{"compound": "Na6Nb3SbO4(PO4)6", "space_group": "P1", "method": "DFT-r2SCAN", "mean atomic volume [Å3/atom]": 12.7}
{"compound": "CoTeCl", "space_group": "C2/m, #12", "method": "r²SCAN+rVV10", "mean atomic volume [Å3/atom]": 21.4}
{"compound": "Ba6WO12", "space_group": "R-3, #148", "method": "DFT-r2SCAN", "mean atomic volume [Å3/atom]": 18.1}
{"compound": "Au2YLa2", "space_group": "P4/mbm, #127", "method": "DFT-r2SCAN", "mean atomic volume [Å3/atom]": 28.2}
{"compound": "Mo2P", "space_group": "Amm2, #38", "method": "DFT-r2SCAN", "mean atomic volume [Å3/atom]": 14.8}
{"compound": "LiOH", "space_group": "P4/nmm, #129", "measured": "volume 9.08 Å³/atom (diffraction)", "method": "r²SCAN+rVV10", "mean atomic volume [Å3/atom]": 8.5}
{"compound": "CuGeBO4", "space_group": "I-4", "method": "DFT-r2SCAN", "mean atomic volume [Å3/atom]": 10.6}
{"compound": "Ga3ZnLa", "space_group": "I-4m2, #119", "method": "DFT-r2SCAN", "mean atomic volume [Å3/atom]": 19.8}
{"compound": "RhMnAs", "space_group": "P4/nmm, #129", "measured": "RhMnAs (P-62m): volume 15.02 Å³/atom (diffraction)", "method": "DFT-r2SCAN", "mean atomic volume [Å3/atom]": 15.4}
{"compound": "Bi2PbRa2", "space_group": "Immm, #71", "method": "r²SCAN+rVV10", "mean atomic volume [Å3/atom]": 40.8}
{"compound": "BeCaSiO4", "space_group": "Cc, #9", "method": "DFT-r2SCAN", "mean atomic volume [Å3/atom]": 11.0}
{"compound": "Ti2LaRbO6", "space_group": "Amm2, #38", "method": "DFT-r2SCAN", "mean atomic volume [Å3/atom]": 12.3}
{"compound": "BaCsAs", "space_group": "P4/nmm, #129", "method": "r²SCAN+rVV10", "mean atomic volume [Å3/atom]": 44.3}
{"compound": "ThCu2P2", "space_group": "P-3m1", "measured": "volume 18.18 Å³/atom (diffraction)", "method": "r²SCAN+rVV10", "mean atomic volume [Å3/atom]": 17.9}
{"compound": "PdCa2", "space_group": "I4/mmm, #139", "method": "DFT-PBEsol", "mean atomic volume [Å3/atom]": 27.3}
{"compound": "Mn2SrN2", "space_group": "P-3m1, #164", "method": "DFT-r2SCAN", "mean atomic volume [Å3/atom]": 13.8}
{"compound": "Rb2GeI2Br2", "space_group": "Fmm2, #42", "method": "r²SCAN+rVV10", "mean atomic volume [Å3/atom]": 38.5}
{"compound": "elpasolite ScKCs2Cl6", "method": "r²SCAN+rVV10", "mean atomic volume [Å3/atom]": 31.5}
{"compound": "Tl4V2O7", "space_group": "R-3m", "measured": "Tl4V2O7 (P-3m1): volume 18.17 Å³/atom (293 K, diffraction)", "method": "r²SCAN+rVV10", "mean atomic volume [Å3/atom]": 22.0}
{"compound": "InAgSe", "space_group": "P4/nmm, #129", "method": "r²SCAN+rVV10", "mean atomic volume [Å3/atom]": 24.4}
{"compound": "Si5N7", "space_group": "P-1, #2", "method": "DFT-r2SCAN", "mean atomic volume [Å3/atom]": 10.2}
{"compound": "CdGa2S4", "space_group": "P-3m1", "measured": "CdGa2S4 (I-4): volume 22.37 Å³/atom (diffraction)", "method": "r²SCAN+rVV10", "mean atomic volume [Å3/atom]": 21.6}
{"compound": "AlCoY2O6", "space_group": "R-3, #148", "method": "r²SCAN+U", "mean atomic volume [Å3/atom]": 10.1}
{"compound": "PdSr3Ba", "space_group": "Pm-3m, #221", "method": "DFT-r2SCAN", "mean atomic volume [Å3/atom]": 46.6}
{"compound": "K2SeBr6", "space_group": "Fm-3m", "measured": "volume 30.91 Å³/atom (diffraction)", "method": "DFT-r2SCAN", "mean atomic volume [Å3/atom]": 32.2}
{"compound": "KBi2O2Cl3", "space_group": "Cmcm", "method": "DFT-r2SCAN", "mean atomic volume [Å3/atom]": 22.7}
{"compound": "Nb2AgO4Br3", "space_group": "Cmm2, #35", "method": "r²SCAN+rVV10", "mean atomic volume [Å3/atom]": 18.8}
{"compound": "WTiNa2O6", "space_group": "P21/c, #14", "method": "DFT-r2SCAN", "mean atomic volume [Å3/atom]": 11.0}
{"compound": "Sc6Ca2SrO12", "space_group": "P-3, #147", "method": "DFT-HSE06", "mean atomic volume [Å3/atom]": 12.1}
{"compound": "CuLuGe", "space_group": "P63mc, #186", "method": "DFT-r2SCAN", "mean atomic volume [Å3/atom]": 17.6}
{"compound": "Au2KCs", "space_group": "P-6m2, #187", "method": "r²SCAN+rVV10", "mean atomic volume [Å3/atom]": 36.3}
{"compound": "MgBaSi", "space_group": "P4/nmm, #129", "measured": "volume 27.88 Å³/atom (diffraction)", "method": "DFT-r2SCAN", "mean atomic volume [Å3/atom]": 28.3}